According to HSE06@PBE, CaO$_{6}$SrZr$_{2}$ (P4/mmm) has a calculated direct gap E$_{g}$,dir of 5.240 eV.

According to PBE+D3(BJ), Na2H3CO4F (P21/m) (-1% biaxial strain in the (010) plane) has a calculated direct gap E$_{g}$,dir of 5.396 eV.

According to optB88-vdW, CuS$_{3}$Ta (Pnma) ((001) biaxial strain, ε = +2%) has a calculated direct gap E$_{g}$,dir of 0.550 eV. Experimentally, CuS3Ta (Pnma) has an optical gap of 1.0 eV (roughly, at an unstated temperature, by diffuse reflectance, on a powder).

According to GGA-PBEsol, T2-Al$_{2}$C$_{2}$Mg ((0001) biaxial strain, ε = -1.2%) has a calculated direct gap E$_{g}$,dir of 2.939 eV.

According to HSE06@PBE, zincblende indium(III) phosphide (F$\bar{4}$3m) (strained +1.2% in shear between [110] and [001]) has a calculated direct gap E$_{g}$,dir of 1.037 eV. In experiments on unstrained InP (F-43m), the band gap is 1.34 eV (298 K).

At the HSE06@PBE level, Mo$_{2}$S$_{7}$SeW$_{2}$ (P3m1) (P = 1 GPa) shows a calculated direct gap E$_{g}$,dir of 1.710 eV.

According to GGA-PBEsol, Cu$_{3}$NaO$_{2}$ (R$\bar{3}$m) (P = 10 GPa) has a calculated direct gap E$_{g}$,dir of 1.400 eV.

At the HSE level, InGaAlP3 (P3m1) (on the lattice of InGaAlAs3) shows a calculated direct gap E$_{g}$,dir of 1.469 eV.

At the GGA-PBEsol level, CdHgTe$_{4}$Zn$_{2}$ (R3m) ((0001)-plane biaxial strain: +2.25%, cell clamped out of plane) (remark: doubtful: the gap is so narrow that the bands may be crossed or inverted) shows a calculated direct gap E$_{g}$,dir of 0.132 eV.

According to GW (G₀W₀@PBEsol), Ru4Ge3Sn (R3) (remark: doubtful: the step to a band edge, which was taken from another method's bands, may not hold here) has a calculated direct gap E$_{g}$,dir of 0.335 eV.

At the GGA-PBE level, α-vanadium(V) oxide (P = 5 GPa) shows a calculated direct gap E$_{g}$,dir of 1.943 eV. When V2O5 (Pmmn) at ambient pressure is measured, the smallest direct gap is 2.3 eV (powder, diffuse reflectance).

At the rev-vdW-DF2 level, Sn3CdO4 (C2/m) shows a calculated direct gap E$_{g}$,dir of 1.065 eV.

According to B3LYP, chalcopyrite cadmium silicon arsenide (I$\bar{4}$2d) ((001) biaxial strain, ε = +1.5%) has a calculated direct gap E$_{g}$,dir of 1.286 eV. In the lab, unstrained CdSiAs2 (I-42d) shows a band gap of 1.6 eV.

According to SCAN, GeO$_{4}$Si (P6$_{3}$) has a calculated direct gap E$_{g}$,dir of 4.916 eV.

At the GW (G₀W₀@PBEsol) level, Ca3CdO4 (Cmmm) (-1% uniaxial strain along [100]) shows a calculated direct gap E$_{g}$,dir of 4.467 eV.

According to GW (G₀W₀@PBE), cubic STO (uniaxially strained by +2% along [110], zero transverse strain) has a calculated direct gap E$_{g}$,dir of 3.558 eV. Experiment gives unstrained SrTiO3 (perovskite, Pm-3m) a smallest direct gap of 3.75 eV (ellipsometry).